DFT results

Li2MgZnAs2 (P-4m2) was studied in DD-RSH-CAM, where its calculated band gap E_g equals 1.8 eV.
C₂H₆Zn (P2₁/c) (at 1 GPa) was studied in rVV10, where its volume per atom equals 9 Å³/atom.
Al₂AsSb (R3m) (+1% strain applied along the [112̄0] axis) was studied in PET-MAD-S 1.6 (machine-learned potential), where its total energy per atom referenced to zero strain equals 0.684 meV per atom and its tension-positive uniaxial stress equals 0.826 GPa.
Y2Pt2Te (P-6m2) was studied in r²SCAN, where its ρ equals 8.951 g cm⁻³, its average nearest-neighbour interatomic distance equals 2.912 Å, its a equals 4.418 Å, its cell parameter along the c axis equals 7.635 Å and its average nearest-neighbor distance at the 3-coordinate Pt site equals 2.551 Å.
BaLaAgS3 (Cmcm) was studied in BLYP (remark: doubtful: it includes the strain energy of another functional's geometry), where its E_f equals -1.8 eV/atom.
PbCrF6 (R-3) was studied in LDA+U+SOC, where its calculated band gap E_g equals 0.0 eV.
Hf2GaC (R3m) was studied in GGA-PBEsol, where its volume per atom equals 16 Å³/atom.
Within HSE, Sr₂BaPbTe₄ (P2/m) is found to have a calculated minimum direct band gap of 2.708 eV.
Within HSE, V₃Re (P4/mmm) is found to have a volume per atom of 13 Å³/atom.
GaAlAsSb (P3m1) was studied in DFT-LDA, where its average electron effective mass equals 0.12 m₀.
tetragonal CsAgCl₂ was studied in HSE, where its volume per atom equals 33 Å³/atom. In the lab, CsAgCl2 (Cmcm) shows a volume of 29.84 Å³/atom (diffraction).
ZrSe3 (P21/m) (+3% biaxial strain in the (001) plane, other dimensions held) was studied in r2SCAN+D3(BJ), where its softest optical mode frequency at q = 0 (negative if unstable) equals 48.14 cm-1.
Within HSE, FeIr₃ (P4/mmm) is found to have a magnetization M of 0.0 μB/atom.
β-cobalt aluminide was studied in HSE03, where its volume per atom equals 11 Å³/atom.
Be₂CdSSe₂ (Cmc2₁) was studied in GGA-PBEsol, where its K_0 equals 73 GPa.
ZrRhAu₂ (P4/mmm) was studied in HISS, where its DOS near E_F (about ±0.2 eV) equals 0.672 states/eV per atom and its average band velocity magnitude at E_F equals 3.368 10⁵ m/s.
Within r²SCAN, Pb2Hg4Se3S3 (P1) (+2% biaxial strain in the (001) plane) is found to have an a of 6.964 Å, a lattice parameter b of 7.142 Å, a cell parameter along the c axis of 7.984 Å, a ρ of 7.137 g cm⁻³, an average nearest-neighbour interatomic distance of 2.615 Å and a shortest bond length from S to its first coordination sphere of 2.542 Å.
Within optPBE-vdW, RbLiCdTe2 (I-4m2) is found to have an E_f of -0.9 eV/atom.
Within SevenNet-0 (machine-learned potential), Mg2Zn2STe3 (Pmm2) is found to have an arithmetic mean of the Voigt and Reuss shear moduli of 14.62 GPa, a VRH Young's modulus of 39.35 GPa, a max. Γ phonon freq. (computed cell) of 329.7 cm-1, a ΔH_mix relative to Mg₄STe₃ (Pmm2) and Zn₄STe₃ (Pmm2) of 3.169 meV per atom, a Poisson's ratio (Hill) of 0.346 and an aggregate compressional wave velocity V_P of 3.820 km/s.
Within GGA-PBEsol, Sr₃CaSO₃ (Pm3̄m) is found to have an E_f of -2.4 eV/atom.
VWS₂Se₂ (Cm) was studied in r2SCAN+SOC, where its DOS near E_F (about ±0.2 eV) equals 0.466 states/eV per atom.
Within r²SCAN, strontium peroxide (SrO₂) (Cmcm) is found to have a volume per atom of 17 Å³/atom. Experimentally, SrO2 (I4/mmm) has a volume of 13.76 Å³/atom (diffraction).
Within MS-B86bl, BaSrGaGe (Amm2) is found to have a DOS near E_F (about ±0.2 eV) of 0.464 states/eV per atom and an average band velocity magnitude at E_F of 3.058 10⁵ m/s.
Within PET-MAD-S 1.6 (machine-learned potential), KLa2NbO6 (C2/m) (+2% biaxial strain in the (001) plane) is found to have a total energy per atom referenced to zero strain of 6.918 meV per atom and a direction-averaged in-plane stress σ_ip (positive for tension) of 3.403 GPa.